{"compound": "NiCu2Ba2O2Se2", "space_group": "#139", "method": "AM05", "remark": "doubtful", "spin polarisation of the electronic states near the Fermi level [%]": -25.74, "highest spin magnetic moment among all atomic sites [μ_B]": 0.210}
{"compound": "C26H8Br2F14N2O4", "space_group": "#2", "system": "at a pressure of 2 GPa", "method": "LDA", "V/N [Å3/atom]": 9.6, "experiment": "C26H8Br2F14N2O4 (P-1) at ambient pressure: volume 11.57 Å³/atom (100 K, diffraction)"}
{"compound": "Hf2Ni4ZnGa", "space_group": "P-3m1", "method": "r²SCAN", "DOS within ~0.2 eV of E_F [states/eV per atom]": 0.612}
{"compound": "SnVTeS2Se", "space_group": "#8", "method": "rVV10", "DOS within ~0.4 eV of E_F [states/eV per atom]": 0.612, "spin polarisation of the electronic states near the Fermi level [%]": 30.06, "highest spin magnetic moment among all atomic sites [μ_B]": 0.994}
{"compound": "Cu2RhTi", "space_group": "#139", "system": "uniaxial strain ∥ [100]: -1.5%", "method": "MACE-MPA-0 (machine-learned potential)", "total energy per atom referenced to zero strain [meV per atom]": 0.756, "applied uniaxial stress (σ > 0 for tension) [GPa]": -1.176}
{"compound": "MnCaF6", "space_group": "#149", "method": "PBEsol+U", "V/N [Å3/atom]": 13.0}
{"compound": "IrGa6TeSe", "space_group": "#174", "method": "BEEF-vdW", "remark": "doubtful", "DOS within ~0.4 eV of E_F [states/eV per atom]": 0.329}
{"compound": "TiAsS4", "space_group": "#10", "method": "r²SCAN", "computed E_gap [eV]": 0.00}
{"compound": "C6H8N2", "space_group": "#14", "system": "at a pressure of 3 GPa", "method": "r²SCAN+D3(BJ)", "V/N [Å3/atom]": 7.3, "experiment": "C6H8N2 (P21/c) at ambient pressure: volume 9.22 Å³/atom (183 K, diffraction)"}
{"compound": "SnAg3Pt4", "space_group": "#139", "system": "(110) in-plane biaxial strain of +2.4%", "method": "r²SCAN+rVV10", "remark": "doubtful: the k-mesh, or the interpolation on it, may be too coarse", "DOS within ~0.2 eV of E_F [states/eV per atom]": 0.351}
{"compound": "Ta2MoCo9", "space_group": "R3m", "method": "MACE-MPA-0 (machine-learned potential)", "polycrystalline shear modulus in the Voigt-Reuss-Hill approximation [GPa]": 108.6, "Young's modulus (Voigt–Reuss–Hill average) [GPa]": 281.9, "C11 [GPa]": 395.6, "C12 [GPa]": 169.4, "C13 [GPa]": 138.6, "C33 [GPa]": 407.6}
{"compound": "Pd4Y3As4", "space_group": "#71", "method": "PBEsol+DMFT", "largest paramagnetic-state d-shell local moment at long times [μ_B]": 0.019, "largest instantaneous d-electron local moment [μ_B]": 0.745, "mass enhancement factor": 1.014}